{"formula": "Ca2Ti2SnSiO10", "sg": "No. 5", "case": "+1.5% biaxial strain in the (010) plane", "xc": "HSE06", "remark": "without LO-TO splitting", "highest optical phonon frequency at Γ [cm⁻¹]": 933}
{"formula": "CaCd3F4Cl4", "sg": "Pm", "xc": "r2SCAN+D3(BJ)", "electron band mass [mₑ]": 0.46}
{"formula": "calcium osmium oxide Ca2OsO6", "sg": "No. 147", "xc": "MACE-MPA-0 (machine-learned potential)", "average volume per atom [Å³ per atom]": 12.2}
{"formula": "rock-salt HfN", "sg": "Fm-3m", "case": "-2.4% uniaxial strain along [111]", "xc": "LDA (VWN)", "theoretical energy band gap [eV]": 0.00, "observed": "unstrained HfN (Fm-3m): band gap 0 eV (a metal, no gap)"}
{"formula": "rubidium magnesium antimonide RbMgSb", "sg": "No. 129", "case": "at 1 GPa", "xc": "LDA", "frequency of the lowest Γ-point optical mode (negative values denote imaginary frequencies) [cm⁻¹]": 65.35}
{"formula": "Ga2AsSb", "sg": "No. 156", "case": "at 2 GPa", "xc": "PBEsol", "frequency of the lowest Γ-point optical mode (negative values denote imaginary frequencies) [cm⁻¹]": 33.91}
{"formula": "Cd3ZnTe2S2", "sg": "No. 25", "xc": "Stillinger-Weber (force field)", "average volume per atom [Å³ per atom]": 27.7}
{"formula": "BaB2HfO6", "sg": "R-3", "xc": "MS1", "average volume per atom [Å³ per atom]": 13.1, "observed": "BaB2HfO6 (R3c): volume 13.00 Å³/atom (295 K, diffraction)"}
{"formula": "zirconium titanium sulfide ZrTiS4", "sg": "No. 74", "xc": "LDA", "formation enthalpy [eV atom⁻¹]": -1.56}
{"formula": "NbV2S3", "sg": "R32", "xc": "SCAN", "electronic DOS in a window of about ±0.4 eV centered on the Fermi energy [states/eV per atom]": 0.710, "ΔE_mix vs. P-6m2 NbS and P-6m2 VS [meV atom⁻¹]": 28.81}
{"formula": "tetragonal perovskite PbTiO3", "xc": "HSE06", "theoretical energy band gap [eV]": 3.06}
{"formula": "Zr4Se3S5", "sg": "No. 8", "xc": "LDA", "electron band mass [mₑ]": 0.54}
{"formula": "intermetallic SrCuGa3", "sg": "No. 107", "xc": "MACE-MPA-0 (machine-learned potential)", "average volume per atom [Å³ per atom]": 20.4}
{"formula": "ReNCl4", "sg": "I4", "xc": "r2SCAN", "theoretical smallest direct gap [eV]": 1.376}
{"formula": "chalcostibite CuSbS2", "case": "+1.5% uniaxial strain along [100]", "xc": "PET-MAD-S 1.6 (machine-learned potential)", "elastic strain energy [meV atom⁻¹]": 1.349, "uniaxial stress (tension positive) [GPa]": 1.375}
{"formula": "silver chromium nickel sulfide AgCr4NiS8", "sg": "No. 216", "xc": "OFR2", "remark": "doubtful", "net magnetic moment μ [Bohr magnetons per atom]": 0.66}
{"formula": "strontium manganese antimonide SrMn2Sb2", "sg": "No. 164", "case": "-1% biaxial strain in the (0001) plane", "xc": "r2SCAN", "remark": "not the ground state; doubtful: it relaxed to a cell whose proportions differ from the given one's by over 8%", "net magnetic moment μ [Bohr magnetons per atom]": 1.97}
{"formula": "Mg2Pb2PAs3", "sg": "No. 5", "xc": "MGGAC", "electron band mass [mₑ]": 0.11}
{"formula": "PdAgAl2", "sg": "P4/mmm", "xc": "HSE06", "theoretical energy band gap [eV]": 0.00}
{"formula": "HfZrBr5Cl", "sg": "No. 8", "xc": "LDA", "electronic DOS in a window of about ±0.4 eV centered on the Fermi energy [states/eV per atom]": 0.544}
{"formula": "CsRbHCl", "sg": "No. 160", "xc": "vdW-DF3-opt1", "average volume per atom [Å³ per atom]": 32.6}
{"formula": "Zr2P2TeSe", "sg": "No. 44", "xc": "BEEF-vdW", "frequency of the lowest Γ-point optical mode (negative values denote imaginary frequencies) [cm⁻¹]": 106.2}
{"formula": "chalcopyrite BeGeN2", "xc": "LDA", "frequency of the lowest Γ-point optical mode (negative values denote imaginary frequencies) [cm⁻¹]": 258.0}
{"formula": "K5NaO2Po", "sg": "No. 123", "xc": "PBEsol", "average volume per atom [Å³ per atom]": 31.4}
{"formula": "zirconium ruthenium telluride ZrRuTe", "sg": "No. 216", "xc": "PBEsol", "theoretical energy band gap [eV]": 1.00}
{"formula": "Li3Tl", "sg": "Fm-3m", "xc": "HSE06", "electronic DOS in a window of about ±0.2 eV centered on the Fermi energy [states/eV per atom]": 0.339, "average Fermi velocity [10⁵ m/s]": 9.821}
{"formula": "rubidium silver silicide RbAgSi2", "sg": "No. 123", "xc": "r2SCAN+D3(BJ)", "electron band mass [mₑ]": 0.51}
{"formula": "lithium zinc tin sulfide Li2ZnSnS4", "sg": "No. 121", "xc": "PET-OMAD-S (machine-learned potential)", "incompressibility [GPa]": 44}
{"formula": "BaSrTiTe2Se2", "sg": "No. 4", "xc": "optB88-vdW", "remark": "doubtful: the cell and its end members may not have kept one structure", "ΔE_mix vs. P21/m BaSrTiSe4 and P21/m BaSrTiTe4 [meV atom⁻¹]": 0.074}
{"formula": "Ge5SSeTe3", "sg": "No. 8", "case": "+2% biaxial strain in the (001) plane", "xc": "PET-OMAD-S (machine-learned potential)", "average volume per atom [Å³ per atom]": 24.6}
{"formula": "intermetallic TaW2Mo5", "sg": "No. 139", "xc": "HSE06", "electronic DOS in a window of about ±0.2 eV centered on the Fermi energy [states/eV per atom]": 0.424, "G_VRH [GPa]": 131.9, "polycrystalline Young's modulus (Hill) [GPa]": 343.2, "c11 [GPa]": 458.9, "c12 [GPa]": 230.7, "c13 [GPa]": 169.9}
{"formula": "Ti3S2Se4", "sg": "No. 156", "case": "-0.5% biaxial strain in the (0001) plane", "xc": "rVV10", "electronic DOS in a window of about ±0.2 eV centered on the Fermi energy [states/eV per atom]": 0.298, "elastic strain energy [meV atom⁻¹]": 0.436, "avg. in-plane stress (+ = tension) [GPa]": -0.665}